{"formula": "DyRuSi", "sg": "Pnma", "xc": "PBE", "bulk modulus [GPa]": 133}
{"formula": "Ca(HSO4)2·2H2O", "sg": "P-1", "xc": "evGW0 from r2SCAN", "lowest direct quasiparticle bandgap at the evGW₀ level [eV]": 10.21}
{"formula": "SrAu2", "sg": "Imma", "case": "nonmagnetic calculation", "xc": "PBE", "theoretical density [g/cm3]": 10.47, "cohesive energy (E_coh) [eV/atom]": 3.31, "DOS at the Fermi level [per eV per atom]": 0.30}
{"formula": "U7As2N10", "sg": "P-3m1", "xc": "r2SCAN", "theoretical density [g/cm3]": 11.50, "cohesive energy (E_coh) [eV/atom]": 6.41, "DOS at the Fermi level [per eV per atom]": 0.55}
{"formula": "Y3CrO4Se2", "sg": "P-3m1", "xc": "r2SCAN+rVV10", "average volume per atom [Å3/atom]": 16.5}
{"formula": "Rb2HgO2", "sg": "P42/mcm", "xc": "r2SCAN+rVV10", "total magnetic moment per atom [μB per atom]": 0.00}
{"formula": "PrRu2P2", "sg": "I4/mmm", "xc": "r2SCAN", "G [GPa]": 72, "Young's modulus (Y) [GPa]": 180}
{"formula": "Cu2CoO3", "sg": "Pmmn", "xc": "r2SCAN+U", "average volume per atom [Å3/atom]": 10.1, "expt.": "volume 9.98 Å³/atom (diffraction)"}
{"formula": "K2AgCrTe2", "sg": "Pccm", "xc": "r2SCAN", "total magnetic moment per atom [μB per atom]": 0.00}
{"formula": "AgAu3I4", "sg": "C2/m", "xc": "r2SCAN+rVV10", "average volume per atom [Å3/atom]": 32.2}
{"formula": "Na4Fe3F12", "sg": "P1", "xc": "r2SCAN+U", "theoretical density [g/cm3]": 3.38, "decomposition energy (negative if stable) [meV/atom]": 15}
{"formula": "CsIO2", "sg": "Amm2", "xc": "r2SCAN+rVV10", "average volume per atom [Å3/atom]": 23.5}
{"formula": "KLaH3", "sg": "P4/nmm", "xc": "PBE", "formation enthalpy [eV/atom]": -0.29}
{"formula": "Ni8PbBi", "sg": "Cm", "xc": "r2SCAN+rVV10", "average volume per atom [Å3/atom]": 14.6}
{"formula": "KSiBO4", "sg": "P63", "xc": "HSE06", "calculated energy band gap [eV]": 7.32}
{"formula": "Ti4CrMn6Fe", "sg": "P-3m1", "xc": "r2SCAN", "largest local moment [μ_B]": 2.73, "magnetisation μ_0M [T]": 0.72, "magnitude of the spin polarisation P at the Fermi energy [%]": 5}